Simulation summary

HSE predicts that BaH$_2$TeO$_2$F$_4$ (space group Pmn2$_1$) has a volume of 14 Å³ per atom.
GGA-PBEsol predicts that HfZr2Zn3 (space group P4/mmm) has a volume of 18 Å³ per atom.
r²SCAN predicts that RhMo$_2$V$_3$ (space group P4/mmm) has a volume of 14 Å³ per atom.
LDA predicts that Hg$_3$Cd$_2$SeTe$_4$ (space group C2) has a volume of 31 Å³ per atom.
GGA-PBEsol predicts that Hf$_3$N (space group P6$_3$22) has a volume of 17 Å³ per atom.
r²SCAN gives Hf3CoPt2Ge3 (space group Amm2) a volume of 16 Å³ per atom.
MACE-MPA-0 (machine-learned potential) gives Co$_4$Ir$_3$ (space group Imm2) (remark: not the ground state) a volume of 13 Å³ per atom.
HSE predicts that HgCd$_2$S$_2$Se (space group Cmc2$_1$) has a volume of 27 Å³ per atom.
r²SCAN predicts that SnCu$_2$S$_3$ (space group Imm2) has a volume of 20 Å³ per atom. Experiment gives SnCu2S3 (Cc) a volume of 20.11 Å³/atom (diffraction).
PET-OMat-S (machine-learned potential) predicts that Sn$_4$Si$_9$C (space group Cm) has a volume of 22 Å³ per atom.
rev-vdW-DF2 gives Br4I3Cl (space group Imm2) a volume of 34 Å³ per atom.
SevenNet-l3i5 (machine-learned potential) predicts that Ga$_2$Zr$_2$Hf (space group P4/mbm) has a volume of 20 Å³ per atom.
rVV10 gives PbSi$_2$Ge$_3$ (space group C222$_1$) a volume of 26 Å³ per atom.
r²SCAN+SOC gives La3In2Ga2 (space group C2/m) a volume of 29 Å³ per atom.
GGA-PBEsol gives GaAlRu$_2$Mn$_2$Nb$_2$ (space group P$\bar{4}$m2) a volume of 14 Å³ per atom.
HSE predicts that Cu$_3$CsSTe (space group Cm) (remark: doubtful: it relaxed to a cell whose proportions differ from the given one's by over 8%) has a volume of 32 Å³ per atom.
PET-MAD-S 1.6 (machine-learned potential) predicts that Li2AgAsSeS3 (space group Cm) has a volume of 22 Å³ per atom.
EAM (force field) gives AuZr$_3$ (space group P4/mmm) (remark: doubtful: it relaxed to a cell whose proportions differ from the given one's by over 8%) a volume of 23 Å³ per atom. Measurements on AuZr3 (Pm-3n) find a volume of 20.64 Å³/atom (diffraction).
HSE gives HfTiVTa2C5 (space group Pm) a volume of 11 Å³ per atom.
GGA-PBEsol gives In2GaTe3 (space group C2/m) a volume of 28 Å³ per atom.
PET-OMat-S (machine-learned potential) gives TaV2Fe3 (space group P4/mmm) a volume of 13 Å³ per atom.
PET-OMat-S (machine-learned potential) predicts that In4Al5GaAs8Bi2 (space group C2) has a volume of 28 Å³ per atom.
r²SCAN gives Pt$_6$CaB$_2$ (space group P6/mmm) a volume of 16 Å³ per atom.
MS2 predicts that InPdMg$_2$ (space group P4/mmm) has a volume of 18 Å³ per atom.